Calculated properties

We ran PET-OMAD-S+D3(BJ) (machine-learned potential) on Se [P3121] (-2% uniaxial strain along [11-20]) and found that its mean atomic volume is 22.1 Å^3/atom. As measured, unstrained Se (P3221) has a volume of 27.10 Å³/atom (diffraction).
We ran PBEsol on hafnium zirconate [P2₁, No. 4] and found that its mean atomic volume is 11.5 Å^3/atom.
We ran PBEsol on rock-salt HgS [Fm-3m] and found that its mean atomic volume is 20.4 Å^3/atom. Experimentally, HgS (F-43m) has a volume of 25.05 Å³/atom (diffraction).
We ran PBE on AlSbP₂Br₂ [P2/m, No. 10] and found that its mean atomic volume is 24.9 Å^3/atom.
We ran PET-OMAD-S (machine-learned potential) on NiAgSbBr [R3m, No. 160] (at 4.5 gigapascals) and found that its mean atomic volume is 19.6 Å^3/atom.
When Co2Ni2SiGe3 [Pm] is calculated with PBE, the mean atomic volume is 13.2 Å^3/atom.
When Pt₂PdIrSi₄ (platinum palladium iridium silicide) [Pm, No. 6] is calculated with PBE, the mean atomic volume is 15.1 Å^3/atom.
We ran PET-OMAD-S (machine-learned potential) on L12 Pb₃La [Pm3̄m, No. 221] (biaxial ε_∥ = -2%, (001) plane) and found that its mean atomic volume is 29.4 Å^3/atom. When unstrained Pb3La (Pm-3m) is measured, the volume is 30.16 Å³/atom (diffraction).
When Hf₃SiSe₈ [C2/m, No. 12] is calculated with LDA, the mean atomic volume is 22.9 Å^3/atom.
We ran PET-OMat-S (machine-learned potential) on the Fe-Co-Pd compound Fe₂CoPd [Cmmm, No. 65] (biaxial ε_∥ = +1%, (010) plane) and found that its mean atomic volume is 12.8 Å^3/atom.
We ran LDA on Ti₄CN₃ [C2/m, No. 12] and found that its mean atomic volume is 9.3 Å^3/atom.
We ran CHGNet 0.3.0 (machine-learned potential) on Ga4Al2N3P3 [P3m1] (-1% biaxial strain in the (0001) plane) and found that its mean atomic volume is 15.4 Å^3/atom.
When Pb [Fm-3m] is calculated with r2SCAN, the mean atomic volume is 31.0 Å^3/atom. In the lab, it shows a volume of 30.32 Å³/atom (diffraction).
We ran PBE+D3(BJ) on WSeTe [P6̄m2, No. 187] and found that its mean atomic volume is 22.0 Å^3/atom.
We ran MACE-MPA-0 (machine-learned potential) on the Ru-Co-Ni compound RuCoNi [I4mm, No. 107] and found that its mean atomic volume is 12.0 Å^3/atom.
When Ti4NbN5 [I4/mmm] is calculated with PBEsol, the mean atomic volume is 9.6 Å^3/atom.
We ran PBE+D3(BJ) on lithium indate [R3̄m, No. 166] and found that its mean atomic volume is 11.1 Å^3/atom.
When In₂ScBN₄ [Pm, No. 6] is calculated with PET-MAD-S 1.6 (machine-learned potential), the mean atomic volume is 12.7 Å^3/atom.
We ran PBEsol on Fe₂Sr₂OS₂F₂ [I4/mmm, No. 139] and found that its mean atomic volume is 15.3 Å^3/atom. When it is measured, the volume is 16.32 Å³/atom (293 K, diffraction).
When olivine lithium iron(II) phosphate (biaxial ε_∥ = -0.5%, (001) plane) is calculated with PBEsol, the mean atomic volume is 10.1 Å^3/atom. When unstrained LiFePO4 (Pnma) is measured, the volume is 10.41 Å³/atom (293 K, diffraction).
When AlB₇N₈ [Fmm2, No. 42] (at 0.5 gigapascals) is calculated with r2SCAN+D3(BJ), the mean atomic volume is 9.2 Å^3/atom.
When zinc-blende tungsten mononitride is calculated with vdW-DF-cx, the mean atomic volume is 12.5 Å^3/atom. When WN (P-6m2) is measured, the volume is 10.23 Å³/atom (diffraction).
We ran PBEsol on Gd2AuSn4 [P-4m2] (+1.2% uniaxial strain along [100]) and found that its mean atomic volume is 25.6 Å^3/atom.
When MoTaS₂Te₂ [P3m1, No. 156] (at 2 gigapascals) is calculated with rev-vdW-DF2, the mean atomic volume is 21.2 Å^3/atom.
We ran PET-OMAD-S (machine-learned potential) on Zn4Se3Te [Cm] and found that its mean atomic volume is 23.7 Å^3/atom.
We ran PBEsol on PbGe₄S₅ [I4/mmm, No. 139] and found that its mean atomic volume is 20.8 Å^3/atom.
When NaAgCl₂ (sodium silver chloride) [R3̄m, No. 166] is calculated with PET-OMat-S (machine-learned potential), the mean atomic volume is 22.6 Å^3/atom.
When GeSi₃C₃Sn [P3m1, No. 156] (-0.5% uniaxial strain parallel to [11̄00]) is calculated with MACE-MPA-0 (machine-learned potential) (remark: doubtful: it relaxed to a cell whose proportions differ from the given one's by over 8%), the mean atomic volume is 14.2 Å^3/atom.
We ran PBE on V6Cu2CO [P4/mmm] (-1.5% biaxial strain in the (001) plane) and found that its mean atomic volume is 11.8 Å^3/atom.
When Sr [Im-3m] is calculated with optB88-vdW, the mean atomic volume is 54.4 Å^3/atom. In the lab, Sr (Fm-3m) shows a volume of 56.32 Å³/atom (diffraction).
When Hf₂Si₃C₅ [P3m1, No. 156] (biaxial ε_∥ = +3%, (112̄0) plane) is calculated with PBEsol, the mean atomic volume is 13.0 Å^3/atom.
We ran PBEsol on Co₃NiGe₄ (cobalt nickel germanide) [R3, No. 146] (biaxial ε_∥ = +0.8%, (0001) plane) and found that its mean atomic volume is 12.2 Å^3/atom.